How well do first-principles methods describe MgGa2Se4 (I-4)?

Band gap. Experiment gives 2.96 eV (defect chalcopyrite-like, tetragonal, powder, 300 K, UV-Vis-NIR diffuse reflectance). Calculations give 1.71 eV with DFT (LDA), 2.95 eV with DFT-HSE06, 2.48 eV with DFT-r2SCAN, 3.06 eV with HSE06+D3, 1.79 eV with WC, 3.41 eV with DD-r²SCANH, 3.08 eV with RS-DDH, 1.87 eV with DFT-PBEsol, 1.72 eV with PBEsol+SOC, 1.80 eV with DFT-PBE, 2.91 eV with HSEsol, 2.42 eV with MS1, 1.72 eV with vdW-DF3-opt2 and 3.34 eV with DD-r²SCANH with spin-orbit coupling.

Lattice constant a. Experiment gives 5.7 Å (defect chalcopyrite-like, tetragonal, single crystal, 300 K, single-crystal XRD). Calculations give 5.706 Å with DFT-PBEsol and 5.76 Å with DFT-r2SCAN.

Lattice constant c. Measurements give 10.726 Å (defect chalcopyrite-like, tetragonal, single crystal, 300 K, single-crystal XRD). Calculations give 10.8 Å with DFT-r2SCAN and 10.73 Å with DFT-PBEsol.